[r2SCAN] AlBaCa2 (Cmcm, no. 63): DOS near E_F (about ±0.2 eV) = 0.963 states/eV per atom, G_VRH = 10.89 GPa, Hill Young's modulus E_H = 27.67 GPa, isotropic Poisson ratio (VRH) = 0.270, aggregate compressional wave velocity V_P = 3.702 km/s, transverse wave speed c_T in a polycrystalline solid = 2.078 km/s
[r2SCAN] InPd3Y2 (P4/mmm, no. 123) (remark: doubtful: the k-mesh, or the interpolation on it, may be too coarse): DOS near E_F (about ±0.2 eV) = 0.498 states/eV per atom
[MS0] V6C3P (R3): DOS near E_F (about ±0.2 eV) = 0.624 states/eV per atom
[PBEsol] Nb3Sb2 (R-3m), at 1 GPa: DOS near E_F (about ±0.2 eV) = 0.699 states/eV per atom
[HSE06] Pd6SbTe2 (I4mm, no. 107), at 10 gigapascals: DOS near E_F (about ±0.2 eV) = 0.350 states/eV per atom
[HSE06] C4Mo2SiZr (P3m1, no. 156), +1% (11-20) biaxial strain, out-of-plane dimension fixed: DOS near E_F (about ±0.2 eV) = 0.239 states/eV per atom
[r2SCAN] Al2CoPd6 (Fmmm, no. 69), -2% isotropic strain within the (001) plane (remark: doubtful: the cells may be in different spin or electronic states, so their differences needn't come from the stated change): DOS near E_F (about ±0.2 eV) = 0.679 states/eV per atom, degree of spin polarisation around E_F = -57.13 %, maximum atom-resolved spin moment = 2.088 μ_B
[LDA] FeNi6W (P4/mmm, no. 123), at 7.5 gigapascals: DOS near E_F (about ±0.2 eV) = 1.230 states/eV per atom, degree of spin polarisation around E_F = -45.75 %, maximum atom-resolved spin moment = 2.762 μ_B
[r2SCAN] Al3Cu2RhSc3 (P-62m, no. 189): DOS near E_F (about ±0.2 eV) = 0.758 states/eV per atom
[r2SCAN] Co3Hf2Ni4 (C2/m, no. 12), -1.6% isotropic strain within the (010) plane: DOS near E_F (about ±0.2 eV) = 0.706 states/eV per atom, degree of spin polarisation around E_F = -31.88 %, maximum atom-resolved spin moment = 1.556 μ_B, E_strained − E_unstrained = 6.953 meV/atom, mean in-plane stress σ_∥ (positive = tensile) = -5.463 GPa
[PBEsol] Co3Ni (P-6m2, no. 187), at 8 gigapascals: DOS near E_F (about ±0.2 eV) = 0.952 states/eV per atom, mean carrier speed at the Fermi energy = 3.049 10⁵ m/s, degree of spin polarisation around E_F = -67.22 %, maximum atom-resolved spin moment = 1.575 μ_B, orbital moment of the most magnetic element = 0.063 μ_B
[r2SCAN+rVV10] Cu2LiSc2 (I4/mmm, no. 139), in the unit cell of Sc2PtCu2: DOS near E_F (about ±0.2 eV) = 0.562 states/eV per atom
[HSE06] Ga2Hf3 (P4/mbm, no. 127), +3% (001) biaxial strain, out-of-plane dimension fixed: DOS near E_F (about ±0.2 eV) = 0.815 states/eV per atom, E_strained − E_unstrained = 28.61 meV/atom, mean in-plane stress σ_∥ (positive = tensile) = 7.196 GPa
[PBEsol] CoGdSn2 (Cmmm, no. 65): DOS near E_F (about ±0.2 eV) = 0.633 states/eV per atom, degree of spin polarisation around E_F = -15.15 %, maximum atom-resolved spin moment = 6.769 μ_B
[MGGAC] Ni5Pr (P6/mmm, no. 191) (remark: doubtful: the cells may differ in a second way, such as a distortion that only some of them made, so their differences needn't come from the stated change): DOS near E_F (about ±0.2 eV) = 0.700 states/eV per atom
[TM] SiZn2 (Fm-3m, no. 225): DOS near E_F (about ±0.2 eV) = 0.213 states/eV per atom, mean carrier speed at the Fermi energy = 9.549 10⁵ m/s
[PBEsol] MnO4TiV (Cm, no. 8), +1.6% (010) biaxial strain, out-of-plane dimension fixed (remark: doubtful: the average over energy may be far from the value at the Fermi level itself, and can even change the other way): DOS near E_F (about ±0.2 eV) = 0.354 states/eV per atom
[r2SCAN] WV2O6 (C2) (remark: not the ground state): DOS near E_F (about ±0.2 eV) = 0.167 states/eV per atom, degree of spin polarisation around E_F = 93.29 %, maximum atom-resolved spin moment = 1.630 μ_B; vs experiment: WV2O6 (P42/mnm): ordered moment 0.9 μB (for V, neutron powder diffraction)
[HSE06] Co2La6Ni (P-31m, no. 162): DOS near E_F (about ±0.2 eV) = 0.680 states/eV per atom
[BLYP] hexagonal B2Nb: DOS near E_F (about ±0.2 eV) = 0.351 states/eV per atom, mean carrier speed at the Fermi energy = 7.984 10⁵ m/s
[M06-SX] BiSnTl (I4mm, no. 107): DOS near E_F (about ±0.2 eV) = 0.474 states/eV per atom, mean carrier speed at the Fermi energy = 11.19 10⁵ m/s
[PBEsol] Ga5Ni2RhRu2 (R-3m, no. 166), [0001] axis strained uniaxially by -1%: DOS near E_F (about ±0.2 eV) = 0.418 states/eV per atom, E_strained − E_unstrained = 1.074 meV/atom, uniaxial stress σ (positive in tension) = -2.520 GPa
[r2SCAN] Cd3Ga2Sr (P6/mmm, no. 191), in the unit cell of SrAg3Ga2: DOS near E_F (about ±0.2 eV) = 0.272 states/eV per atom
[PBEsol] IrMn8 (I4/mmm, no. 139) (remark: not the ground state; doubtful: two programs disagree under PBEsol): DOS near E_F (about ±0.2 eV) = 1.445 states/eV per atom